Calculations on Li2Te in P4/nmm, No. 129 with r2SCAN yield a volume per atom of 21 Å³/atom. Experiment gives Li2Te (Fm-3m) a volume of 22.93 Å³/atom (diffraction).

With r2SCAN, we obtain for MgAgPtZn in F-43m a room-temperature resistivity of 7 μΩ cm.

With PBEsol, we obtain for CeHTe in P63/mmc, No. 194 a lowest optical-branch frequency at the BZ center (negative for an imaginary mode) of 95.32 1/cm.

Calculations on CuHfZnZr in P4mm, No. 99 (using the HfZrPdZn cell parameters) with SCAN+rVV10 yield a density of states within about 0.2 eV of the Fermi energy of 1.070 states/eV per atom and a mean carrier speed at the Fermi energy of 2.129 10⁵ m/s.

With SevenNet-0 (machine-learned potential), we obtain for CdF6Si in Fm-3m, No. 225 a bulk modulus of 80 GPa.

With r2SCAN+D4, we obtain for Zn2Si2PAs3 in C2 (+3% biaxial strain in the (001) plane) a volume per atom of 21 Å³/atom.

Calculations on Br3ClKNa2Tl in Pm, No. 6 with r2SCAN yield a hole effective mass (harmonic mean over directions) of 1.530 m₀, a maximum phonon frequency at Γ (simulation cell) of 173.1 1/cm and a mixing enthalpy with respect to P2/m KNa2TlCl4 and P2/m KNa2TlBr4 of 4.082 meV atom⁻¹.

With PBEsol, we obtain for Au2CaSr in Amm2, No. 38 a room-temperature resistivity of 16 μΩ cm.

With HISS, we obtain for WRu3Al2 in P4/mmm (+2% biaxial strain in the (100) plane) a calculated E_g of 0.0 eV.

Calculations on CrF6Y in Fm-3m, No. 225 with r2SCAN (remark: doubtful) yield an electron effective mass m* of 1.53 m₀.

With GFN1-xTB (tight binding), we obtain for N5Ti4 in I4/m, No. 87 a lowest optical-branch frequency at the BZ center (negative for an imaginary mode) of 94.40 1/cm.

Calculations on La2Au3Ag in Pmm2 with HSE06 yield a calculated E_g of 0.0 eV.

Calculations on BeMgP4Si2 in I-4, No. 82 with PET-OMAD-S (machine-learned potential) yield a VRH shear modulus G of 43.63 GPa, a modulus of elasticity (Hill average) of 111.7 GPa, a maximum phonon frequency at Γ (simulation cell) of 534.0 1/cm, a polycrystalline Poisson's ratio ν (Hill average) of 0.280, a polycrystalline longitudinal sound velocity of 7.734 km/s and a polycrystalline shear wave velocity of 4.278 km/s.

Calculations on TiSn2Se6 in C2/m (-3% biaxial strain in the (001) plane, other dimensions held) with HSE06 (remark: doubtful) yield a calculated E_g of 0.3 eV.

With PBEsol, we obtain for Ag2Ca4CoCuN2 in I4/mmm, No. 139 a net spin moment of 0.1 μB per atom.

Calculations on B2Co2NSr in I4/mmm, No. 139 (pressure: 5 GPa) with rev-vdW-DF2 yield a volume per atom of 11 Å³/atom.

With HISS+SOC, we obtain for CdHg2S4Zn in Cm, No. 8 a lowest optical-branch frequency at the BZ center (negative for an imaginary mode) of 29.39 1/cm.

With r2SCAN, we obtain for PdPtTiZn in I-4m2, No. 119 a density of states within about 0.2 eV of the Fermi energy of 0.453 states/eV per atom and a mean carrier speed at the Fermi energy of 1.870 10⁵ m/s.

With r2SCAN, we obtain for As4Au2Ba3Zn2 in P-3m1, No. 164 (remark: without LO-TO splitting) an ω_max(Γ) of 201 1/cm.

With HSE06, we obtain for Pb5STe4 in R3m a volume per atom of 44 Å³/atom.

With HISS, we obtain for Rh5Ti in Cmmm, No. 65 a density of states within about 0.2 eV of the Fermi energy of 0.572 states/eV per atom, a VRH shear modulus G of 153.1 GPa, a modulus of elasticity (Hill average) of 388.2 GPa, a polycrystalline Poisson's ratio ν (Hill average) of 0.268, a polycrystalline longitudinal sound velocity of 6.491 km/s and a polycrystalline shear wave velocity of 3.655 km/s.

With HLE17, we obtain for NaCu3Se2 in P-3m1 a hole effective mass (harmonic mean over directions) of 0.829 m₀.

Calculations on RbLaIn2Cl6 in R3 (+1.6% biaxial strain in the (10-10) plane) with PBEsol yield a calculated smallest direct gap of 3.101 eV.

Calculations on AlF6Y in Fm-3m, No. 225 with PBEsol yield a polycrystalline Poisson's ratio ν (Hill average) of 0.308, a polycrystalline longitudinal sound velocity of 7.125 km/s, a polycrystalline shear wave velocity of 3.751 km/s and a Debye temperature (elastic) of 499.0 K.

Calculations on MoN2NbTi2 in P4mm, No. 99 with RPA@r2SCAN (remark: doubtful: the cells may differ in a second way, such as a distortion that only some of them made, so their differences needn't come from the stated change) yield a mixing enthalpy with respect to P4/nmm TiMoN and P4/nmm TiNbN of 38.50 meV atom⁻¹.

Calculations on Mn2Pb3Se2Te3 in R3m with HSE06 (remark: not the ground state) yield a net spin moment of 1.0 μB per atom.

Calculations on tetragonal S2Si in I-42d, No. 122 with RS-DDH yield a calculated E_g of 4.5 eV.

Calculations on TiGe in P213 with HSE12 yield a density of states within about 0.2 eV of the Fermi energy of 0.573 states/eV per atom.

With vdW-DF2, we obtain for AsF3O4Sn3 in R3, No. 146 a calculated smallest direct gap of 3.321 eV.

Calculations on Ga2Se2Te2Zn in C2, No. 5 with MACE-MPA-0 (machine-learned potential) yield a bulk modulus of 36 GPa.

Calculations on As2Ga3Sb in P3m1, No. 156 (using the Al3As2Sb cell parameters) with HSE06 yield a calculated E_g of 0.3 eV.

Calculations on C2Ge3Si3 in Cm, No. 8 with r2SCAN yield a unit-cell parameter a of 11.60 Å, a lattice parameter b of 3.505 Å, a c-axis lattice parameter of 6.182 Å, a theoretical density of 4.371 g cm⁻³, a mean NN distance of 2.043 Å and a lattice angle β of the conventional cell of 99.37 °.